Calculated properties

| Crystal | Space group | Case | experiment | Method | Remark | Result |
|---|---|---|---|---|---|---|
| CaCo2Pb2 | I4/mmm | - | - | HSE06 | - | formation energy 0.4 eV/atom |
| CuAuAl$_2$Se$_4$ | #82 | at 4 GPa | - | r2SCAN | - | volume per atom 22 Å^3/atom |
| 1T-Lu$_2$CCl$_2$ | #164 | - | - | rVV10 | doubtful | directional harmonic mean hole mass ⟨1/m$_h$*⟩⁻¹ 0.940 mₑ |
| AlGa$_5$N$_5$As | #156 | at 3 GPa | - | r²SCAN+rVV10 | - | relative volume variation -1.815 % |
| GaAl$_5$P$_5$Sb | #156 | - | - | PBEsol | - | formation energy -0.4 eV/atom |
| C$_{16}$H$_6$S$_6$ | #15 | - | - | HSE06+D3(BJ) | - | calculated E$_g$ 2.2 eV |
| HfTaSnS6 | P3m1 | - | - | MS2 | doubtful: it includes the strain energy of another functional's geometry | formation energy -1.0 eV/atom |
| UCuP2 | I4/mmm | +4.5% biaxial strain in the (001) plane | UCuP2 (I4/mmm): net moment = 0.245 μB/atom (by magnetic measurements, on a single crystal) | HSE12s | - | total magnetic moment per atom 0.5 μB/atom |